Computed values

At the PET-OMAD-S (machine-learned potential) level, AgPt (Pmmn, no. 59) shows a volume of 16 Å³/atom.

At the PBEsol level, Be3Cd5S7Te (Cm, no. 8) shows a volume of 21 Å³/atom.

At the LDA level, ordered TiBr2.5I0.5 (Amm2, no. 38) shows a volume of 27 Å³/atom.

At the vdW-DF-cx level, Zn4P (Pm-3m, no. 221) shows a volume of 20 Å³/atom.

At the MACE-MPA-0 (machine-learned potential) level, RuCa4O6 (R-3c, no. 167) (-1.6% uniaxial strain along [0001]) shows a volume of 13 Å³/atom.

Measurements on C12H4I4O2S4 (P-1) at ambient pressure find a volume of 17.76 Å³/atom (300 K, diffraction). At the r2SCAN+rVV10 level, C12H4I4O2S4 (P-1, no. 2) (at 4 GPa) shows a volume of 14 Å³/atom.

According to N12, BeHg5S3Se3 (P3m1, no. 156) has a volume of 26 Å³/atom.

At the r2SCAN level, Cd4Hg2SeTe5 (Cm) (at 2 GPa) shows a volume of 33 Å³/atom.

At the vdW-DF-cx level, MgVI4 (P2/m) shows a volume of 32 Å³/atom.

As measured, unstrained AlAs (F-43m) has a volume of 22.67 Å³/atom (diffraction). According to PET-MAD-S 1.6 (machine-learned potential), wurtzite AlAs (+1% uniaxial strain along [0001]) has a volume of 23 Å³/atom.

According to PET-MAD-S 1.6 (machine-learned potential), RuIr3O8 (Immm, no. 71) (+1% uniaxial strain along [100]) has a volume of 11 Å³/atom.

According to r2SCAN, Al2In4Sb3As3 (P-4m2, no. 115) has a volume of 30 Å³/atom.

According to PBEsol, GeBi2Se4 (R-3m, no. 166) (+0.8% biaxial strain in the (0001) plane) has a volume of 25 Å³/atom.

According to PBEsol, In3CuCe4 (P4/mmm, no. 123) has a volume of 23 Å³/atom.

At the rVV10 level, C12H14Cl2P2O8 (P-1, no. 2) shows a volume of 11 Å³/atom.

According to PBEsol, Au2CdSiS3Se (Cm) has a volume of 22 Å³/atom.

Experimentally, Pt3Te4 (R-3m) at ambient pressure has a volume of 23.21 Å³/atom (diffraction). According to PET-OMat-S (machine-learned potential), mitrofanovite Pt3Te4 (R-3m) (at 1 GPa) has a volume of 24 Å³/atom.

At the PBEsol level, Ir2MnGe (Fm-3m, no. 225) shows a volume of 14 Å³/atom.

According to r2SCAN, In2B2As3Sb (Fmm2, no. 42) (at 0.5 GPa) has a volume of 22 Å³/atom.

In the lab, CuAl2 (I4/mcm) shows a volume of 14.96 Å³/atom (diffraction). According to PBEsol, CuAl2 (P-3m1, no. 164) has a volume of 14 Å³/atom.

At the SevenNet-0 (machine-learned potential) level, Al4In2CdLa (P4/mmm, no. 123) (+3% uniaxial strain along [110]) shows a volume of 24 Å³/atom.

According to LDA, ScRb2SbS4 (P2/m, no. 10) has a volume of 24 Å³/atom.

At the PBEsol level, AlCu3Ru (I4mm, no. 107) shows a volume of 12 Å³/atom.

According to r2SCAN, MoSr3O6 (P21/c, no. 14) (-1% biaxial strain in the (100) plane) has a volume of 15 Å³/atom.